| Compound | Symmetry | System | observed | Method | Remark | Result |
|---|---|---|---|---|---|---|
| Ba2Hf2As3Br3 | P-6m2 | - | - | PET-OMat-S (machine-learned potential) | - | E_form -1.22 eV per atom |
| ordered Si3.5Ge0.5C3 | Imm2 | - | - | PET-OMat-S (machine-learned potential) | - | incompressibility 174 GPa |
| L10 FePd | P4/mmm | - | ordered moment = 3.01 μB (for Fe, extrapolated from room temperature to 0 K, by neutron diffraction) | r2SCAN | - | DOS within ~0.2 eV of EF 0.617 states/eV per atom; average vF 5.030 10⁵ m/s; electron spin polarization in an energy window around EF -59.79 %; maximum atom-resolved spin moment 3.226 μ_B |
| AgAlCd2Te4 | Pm | - | - | r2SCAN | - | average volume per atom 33.1 A^3/atom |
| C5HfW4 | R-3m | - | - | PET-OMat-S (machine-learned potential) | - | average volume per atom 10.9 A^3/atom |
| gamma-InSe | - | - | - | SevenNet-l3i5 (machine-learned potential) | doubtful: it includes the strain energy of another functional's geometry | energy per atom referenced to the P63/mmc structure 2.14 meV atom⁻¹ |
| Se2Si | P-3m1 | - | Se2Si (Ibam): density = 3.65 g/cm³ | rev-vdW-DF2 | - | mass per unit volume 4.758 g cm⁻³; avg. NN distance rNN 2.485 Å; cell parameter a 3.503 Å; lattice parameter c 6.110 Å; shortest Si nearest-neighbor distance 2.485 Å |
| GaSe | - | sheet, +3% in-plane uniaxial strain perpendicular to the shortest lattice vector | - | r2SCAN+D3(BJ)-ATM | without LO-TO splitting | highest Γ-point phonon frequency 306 1/cm |
| ordered Ba0.5Sr0.5TiO3 | I4mm | +1.5% [100] uniaxial strain | - | PBEsol | - | conduction-band effective mass 0.57 m_0 |
| ordered InTe0.5Se0.5 | - | sheet, biaxial strain ε∥ = -1% | - | HSE06@PBE | doubtful | ionization potential (IP) 5.72 eV |
| Ti2TaNi6Pt3 | Pmm2 | - | - | r2SCAN | - | average volume per atom 12.9 A^3/atom |
| Co6Fe6NiPt | P4mm | +1% biaxial (100) strain at constant perpendicular cell length | - | PET-OMat-S (machine-learned potential) | - | elastic strain energy 2.699 meV atom⁻¹; mean biaxial stress (tension positive) 3.619 GPa |
| Al10NbW | P312 | - | - | MACE-MPA-0 (machine-learned potential) | - | Voigt–Reuss–Hill shear modulus 79.34 GPa; modulus of elasticity (Hill average) 200.8 GPa; elastic stiffness constant C11 237.9 GPa; elastic stiffness constant C12 92.30 GPa; elastic stiffness constant C13 85.61 GPa; elastic stiffness constant C33 286.5 GPa |
| AlAs3GaIn | Pmm2 | - | - | PBEsol | - | mh* (harmonic average over directions) 0.093 m_0 |
| WTi3O8 | P2/m | at 2.5 GPa | - | TPSS | - | calculated E_gap 0.00 eV |
| AlGaInP3 | Cm | under 1 GPa | - | r2SCAN | - | calculated E_gap 1.84 eV |